* Li4Ag3Se in No. 63, (150) face: DFT-r2SCAN surface energy 0.6 J/m²
* ZnSiAs2 in P-4m2, (112) surface: r2SCAN+rVV10 ionization potential 5.2 eV
* HfGeCl6 in No. 146, (0001) face: DFT-r2SCAN surface energy 0.0 J/m²
* Mg2SiO4 in No. 36: Boltzmann equation in r2SCAN share of the lattice thermal conductivity that is tunnelling between modes at 300 K by the Boltzmann equation in r2SCAN 8.21 %, ratio of the best direction's lattice thermal conductivity to the worst's at 300 K by the Boltzmann equation in r2SCAN 2.07, lattice thermal conductivity in its worst direction at 300 K by the Boltzmann equation in r2SCAN 6.77 W/(m K), mean width of the phonons, as a share of their frequency, at 300 K by the Boltzmann equation in r2SCAN 2.51 %, mean lattice thermal conductivity in r2SCAN at 300 K 9.9 W/(m K) [experiment: Mg2SiO4 (forsterite, Pnma): thermal conductivity = 3 W/(m K) (ceramic, 298 K)]
* Zn2SnP2Te in No. 119: DD-r2SCANH with spin-orbit coupling excess of the least direct gap over the band gap by DD-r2SCANH 0.00 eV
* CrO2 in Pbcn: r2SCAN+U bulk modulus 231 GPa [experiment: CrO2 (P42/mnm): bulk modulus = 235 GPa (powder, high-pressure X-ray diffraction)]
* BaWO4-II, temperature: 300: r2SCAN+U lattice thermal conductivity in its best direction at 300 K by the Boltzmann equation in r2SCAN+U 1.50 W/(m K), mean lattice thermal conductivity with one isotope of each element at 300 K by the Boltzmann equation in r2SCAN+U 1.16 W/(m K), share of the heat-carrying phonons' scattering that is by four-phonon collisions at 300 K by the Boltzmann equation in r2SCAN+U 11.6 %, free path beyond which half of the heat is carried at 300 K by the Boltzmann equation in r2SCAN+U 8.0 nm, lattice thermal conductivity along a at 300 K by the Boltzmann equation in r2SCAN+U 0.73 W/(m K), lattice thermal conductivity along b at 300 K by the Boltzmann equation in r2SCAN+U 1.50 W/(m K) [experiment: BaWO4 (I41/a): thermal conductivity = 2.324 W/(m K) (single crystal, in the basal plane, 323.15 K, laser flash diffusivity with measured specific heat and density)]
* Cu6HfTaTe7I in No. 160, temperature: 300, bands: hse06, carriers: electrons, doping: 19: AMSET without the carriers' screening of phonons (r2SCAN's bands fitted to HSE06's, with spin-orbit coupling) mobility of electrons at 300 K by AMSET 34 cm²/(V s), mobility of electrons at 300 K by AMSET along the second-best axis 33 cm²/(V s), share of polar phonons in the pure crystal's scattering of electrons at 300 K 73 %, rate at which polar phonons scatter electrons in the pure crystal at 300 K 19.9 per ps, mobility with 10¹⁹ electrons per cm³ at 300 K by AMSET 16 cm²/(V s), conductivity with 10¹⁹ electrons per cm³ at 300 K by AMSET 26 S/cm
* Mg2Hf3O8 in No. 212: r2SCAN0 calculated band gap 7.7 eV
* Ba3Au4Ga4 in Immm, (103) surface: DFT-r2SCAN work function 2.6 eV
* RbGaSb4 in No. 62, temperature: 300, bands: hse06, carriers: holes, doping: 19: AMSET without the carriers' screening of phonons (r2SCAN's bands fitted to HSE06's, with spin-orbit coupling) mobility of holes at 300 K by AMSET 127 cm²/(V s), mobility of holes at 300 K by AMSET along the second-best axis 112 cm²/(V s), share of polar phonons in the pure crystal's scattering of holes at 300 K 89 %, rate at which polar phonons scatter holes in the pure crystal at 300 K 24.2 per ps, mobility with 10¹⁹ holes per cm³ at 300 K by AMSET 65 cm²/(V s), conductivity with 10¹⁹ holes per cm³ at 300 K by AMSET 104 S/cm
* ZnPtO2 in No. 131: DFT-r2SCAN formation energy -1.0 eV per atom
* CdI2-type GeTe2, (01-13) face: r2SCAN+D4 (remark: perhaps lowered by a distortion) surface energy 0.1 J/m²
* Na2BeSi5 in No. 122: DFT-r2SCAN volume 18 Å³ per atom
* KNbS2 in P-6m2: r2SCAN+rVV10 shear modulus 50 GPa, Young's modulus 124 GPa
* PbSnC4N2H16I6 in No. 1: HSE06 with spin-orbit coupling excess of the least direct gap over the band gap with spin-orbit coupling in HSE06 0.02 eV
* TlGdTi2O6 in No. 36: DFT-r2SCAN lowest optical vibration at Γ 51 cm⁻¹
* Cu2In3Ga in No. 115: r2SCAN, from the Fermi surface mean plasma frequency 8.01 eV
* GdFeNi4 in No. 65: DFT-r2SCAN net magnetic moment 0.5 μB per atom [experiment: GdFeNi4 (P6/mmm): saturation moment per atom = 0.542 μB]
* DyLuIrAu in No. 216: DFT-r2SCAN (remark: 4f moments left out) net magnetic moment 0.0 μB per atom
* NaLiBa2B2S6 in No. 14, temperature: 300: DFT-r2SCAN lattice thermal conductivity along c at 300 K by the Boltzmann equation in r2SCAN 0.73 W/(m K)
* Cu3VSeS3 in Cmc21: DFT-HSE06 calculated band gap 1.9 eV
* Ca3WO6 in No. 14: DFT-r2SCAN net magnetic moment 0.0 μB per atom
* BiMnAuO5 in No. 55, temperature: 300: r2SCAN+U (remark: without scattering by spins) lattice thermal conductivity in its best direction at 300 K by the Boltzmann equation in r2SCAN+U 5.41 W/(m K), mean lattice thermal conductivity with one isotope of each element at 300 K by the Boltzmann equation in r2SCAN+U 4.32 W/(m K), lattice thermal conductivity along a at 300 K by the Boltzmann equation in r2SCAN+U 2.59 W/(m K), lattice thermal conductivity along b at 300 K by the Boltzmann equation in r2SCAN+U 4.89 W/(m K), lattice thermal conductivity along c at 300 K by the Boltzmann equation in r2SCAN+U 5.41 W/(m K)
* CaAg2Te2 in P-3m1: r2SCAN+rVV10 bulk modulus 49 GPa
* AgMn2InSe4 in I-4: r2SCAN+rVV10 bulk modulus 54 GPa
* Zr3B4Se in P-6m2: DFT-r2SCAN shear modulus 171 GPa, Young's modulus 400 GPa
* Cu5Te4 in No. 99: DFT-r2SCAN root-mean-square Fermi velocity 5.11 10⁵ m/s, plasma frequency along a 4.18 eV, plasma frequency along b 4.18 eV, plasma frequency along c 3.16 eV
* W3B4 in P-4m2: DFT-r2SCAN formation energy -0.2 eV per atom
* Na2NbN2 in No. 166: r2SCAN+rVV10, from the optical spectrum plasma energy of the free electrons 3.04 eV
* Sb2Te3 in No. 164, temperature: 600, bands: hse06, carriers: electrons, doping: 19: phonons at Γ and the response to a field (r2SCAN+rVV10) static permittivity, as AMSET was given it 97.1, polar phonon's effective energy 18 meV
* GeSi3 in No. 33, (201) face: DFT-r2SCAN surface energy 1.4 J/m²